Calculated properties

Calculations on Nd4 O4 Se3 in Amm2 with HSE06 (remark: 4f levels left out) yield a theoretical VBM–CBM gap of 2.20 eV. In the lab, Nd4 O4 Se3 (Amm2) shows a band gap of 1.9 eV (powder, diffuse reflectance).